First-principles data

Within SevenNet-l3i5 (machine-learned potential), Sn$_{2}$SrCaSe$_{6}$ (Fm$\bar{3}$m) is found to have a lowest optical phonon at the zone centre (negative if imaginary) of -141.2 cm⁻¹. HfZrTi2O8 (C2/m) (-1.5% uniaxial strain along [001]) was studied in DFT (PBE), where its lattice constant a equals 9.583 Å, its lattice constant b equals 6.253 Å, its lattice constant c equals 4.680 Å, its density equals 5.844 g/cm³, its mean distance to the nearest neighbour equals 1.998 Å and its shortest distance from Hf to its first shell of neighbours equals 2.067 Å. Within DFT (r2SCAN), MoWO$_{6}$ (P4mm) ((001)-plane biaxial strain: -1%) is found to have an energy relative to the unstrained cell of 3.863 meV/atom and a mean in-plane stress, positive in tension of -4.122 GPa. Experimentally, unstrained NbNaO3 (perovskite, Pbcm) has a band gap of 3.3 eV. Within PBE+D3(BJ)-ATM+SOC, NbNaO$_{3}$ (R3m) ((0001)-plane biaxial strain: -0.75%) is found to have a computed band gap of 2.38 eV. In the lab, Na2CO3 (C2/m) shows a = 8.905, b = 5.237, c = 6.045 Å (on the paper's own axes). In the lab, unstrained Na2CO3 (C2/m) shows a density of 2.53 g/cm³ (293 to 298 K). Na2CO3 (C2/m) (+3% biaxial strain in the (010) plane) was studied in DFT (PBE), where its lattice constant a equals 9.228 Å, its lattice constant b equals 5.259 Å, its lattice constant c equals 6.328 Å, its density equals 2.345 g/cm³, its mean distance to the nearest neighbour equals 1.697 Å and its shortest distance from C to its first shell of neighbours equals 1.301 Å. rock-salt ScAs (Fm$\bar{3}$m) ((001)-plane biaxial strain: +1%) was studied in DFT (PBE), where its density equals 4.738 g/cm³, its mean distance to the nearest neighbour equals 2.735 Å, its shortest distance from As to its first shell of neighbours equals 2.735 Å, its longest distance from As to its first shell of neighbours equals 2.771 Å and its strain normal to the (001) plane equals -0.334 %. Within DFT (PBE), Ga$_{2}$Ag$_{3}$Fe$_{3}$ (Pmmm) is found to have a volume of 14.9 Å³/atom. MgCdSnGeO6 (R3) (-3% biaxial strain in the (0001) plane) was studied in DFT (r2SCAN), where its volume equals 10.6 Å³/atom. PdLuGe (P6$_{3}$mc) was studied in PET-MAD-S 1.6 (machine-learned potential), where its shear modulus (Hill average) equals 44.60 GPa, its Young's modulus (Hill average) equals 117.4 GPa, its elastic constant C11 equals 196.5 GPa, its elastic constant C12 equals 109.3 GPa, its elastic constant C13 equals 73.35 GPa and its elastic constant C33 equals 112.4 GPa. AlLiS$_{2}$ (P3m1) was studied in DFT (PBE), where its density equals 1.972 g/cm³, its mean distance to the nearest neighbour equals 2.262 Å, its lattice constant a equals 3.854 Å, its lattice constant c equals 19.26 Å and its mean distance from the Al site to its first shell of neighbours equals 2.305 Å. In the lab, MoP2 (C2/m) shows c = 7.472 Å (X-ray diffraction, on the paper's own axes). Within DFT (PBE), MoP$_{2}$ (C2/m) ((001)-plane biaxial strain: +1.5%) is found to have a lattice constant a of 8.646 Å, a lattice constant b of 3.214 Å, a lattice constant c of 7.478 Å, a density of 5.807 g/cm³, a mean distance to the nearest neighbour of 2.418 Å and a shortest distance from P to its first shell of neighbours of 2.236 Å. Within AM05, HfGeSi (Fdd2) is found to have a density of states within about 0.2 eV of the Fermi level of 0.305 states/eV per atom. Within DFT (PBEsol), AlB$_{2}$N$_{2}$P (Imm2) ((001)-plane biaxial strain: -3.6%) is found to have a longest distance from Al to its first shell of neighbours of 1.856 Å and a strain normal to the (001) plane of 1.213 %. Within GFN1-xTB (tight binding), WMo3S6Se2 (Pmm2) (+3.6% shear strain between [100] and [001]) (remark: doubtful: it relaxed to a cell whose proportions differ from the given one's by over 8%) is found to have an energy relative to the unstrained cell of 4.412 meV/atom and a shear stress of 2.177 GPa. GaInS$_{3}$ (C2/m) (+2% biaxial (100) strain at constant perpendicular cell length) was studied in DFT (PBE), where its mean distance to the nearest neighbour equals 2.388 Å, its shortest distance from Ga to its first shell of neighbours equals 2.317 Å and its longest distance from Ga to its first shell of neighbours equals 2.376 Å. Within GW (G0W0@PBE), K2SeO (P63mc) is found to have a computed smallest direct gap of 3.051 eV. Within DFT (PBE), TaTiCN (R3m) (at 2 GPa) is found to have a density of states within about 0.2 eV of the Fermi level of 0.318 states/eV per atom and a mean Fermi velocity of 7.022 10⁵ m/s. Experimentally, unstrained Sn2Ni3S2 (R-3m) has a volume of 16.19 Å³/atom (diffraction). Within PET-OMat-S (machine-learned potential), shandite-type Sn$_{2}$Ni$_{3}$S$_{2}$ ((10$\bar{1}$0)-plane biaxial strain: -1%) is found to have a volume of 16.5 Å³/atom. YP (Fm$\bar{3}$m) was studied in DFT (PBEsol), where its density of states within about 0.2 eV of the Fermi level equals 0.114 states/eV per atom, its shear modulus (Hill average) equals 61.98 GPa, its Young's modulus (Hill average) equals 151.7 GPa, its elastic constant C11 equals 220.9 GPa, its elastic constant C12 equals 27.08 GPa and its elastic constant C44 equals 45.59 GPa. GaInSeTe (R3m) was studied in RPBE+D3, where its volume equals 30.7 Å³/atom. Within DFT (PBEsol), GaAlAsSb (R3m) (remark: without LO-TO splitting) is found to have a highest zone-center phonon of 323 cm-1. LuRh$_{2}$Mn (Fm$\bar{3}$m) was studied in DFT (PBEsol), where its elastic constant C12 equals 124.5 GPa, its elastic constant C44 equals 60.71 GPa, its largest spin moment on one atom equals 3.695 μB, its Poisson's ratio (Hill average) equals 0.340, its longitudinal speed of sound in a polycrystal equals 4.512 km/s and its transverse speed of sound in a polycrystal equals 2.220 km/s. Within DFT (PBE), face-centered cubic Sn is found to have a density of states within about 0.2 eV of the Fermi level of 0.551 states/eV per atom. Experiment gives ZrCaO3 (Pm-3m) at ambient pressure a volume of 12.99 Å³/atom (diffraction). Within DFT (PBEsol), cubic perovskite ZrCaO$_{3}$ (at 4.5 GPa) is found to have a volume of 13.4 Å³/atom.